- Nd3Ni13B2 (P6/mmm): LDA longitudinal wave velocity v_l 5.66 km s⁻¹, speed of sound (shear) 2.97 km s⁻¹, Debye characteristic temperature 428 K; vs measured: Debye temperature 285.9 K (calorimetric)
- red bronze KMo3O9 (C2/m): revPBE E_form -1.90 eV atom⁻¹
- wurtzite BeO: vdW-DF2 bulk modulus B_0 204 GPa; vs measured: bulk modulus 224.4 GPa (hexagonal, from single-crystal elastic constants)
- marcasite-type FeSe2: HSE06 aggregate shear modulus 98.8 GPa, isotropic Young's modulus 227 GPa, isotropic Poisson ratio ν 0.150, elastic modulus C11 250 GPa, elastic modulus C12 31.2 GPa, elastic modulus C13 62.4 GPa
- NaYbS2 (R-3m): r2SCAN+D3 (remark: in its own antiferromagnetic order) net magnetic moment μ 0.00 μB per atom; vs measured: saturation moment per atom 0.4 μB (in a saturating field, in the basal plane, high-field magnetization)
- Cr3Si (chromium silicide) (Pm-3n): RPBE bulk modulus B_0 234 GPa
- rocksalt YbS: HSE06 average volume per atom 23.2 Å3/atom; vs measured: volume 22.87 Å³/atom (diffraction)
- perovskite BaSnO3: LAK elastic modulus C33 288 GPa, elastic modulus C44 110 GPa, elastic modulus C66 110 GPa
- kyawthuite (BiSbO4) (C2/c): LDA (remark: the highest polar mode's) long-wavelength transverse optical (TO) phonon frequency 688 1/cm
- cubic Laves phase HoIr2: optB86b-vdW average volume per atom 17.7 Å3/atom; vs measured: volume 17.60 Å³/atom (diffraction)
- LaCuOSe (P4/nmm): HSE06+D3 E_form -2.26 eV atom⁻¹
- Ti2AlN (titanium aluminum nitride) (P63/mmc): r2SCAN+rVV10 elastic modulus C33 316 GPa, elastic modulus C44 140 GPa, elastic modulus C66 135 GPa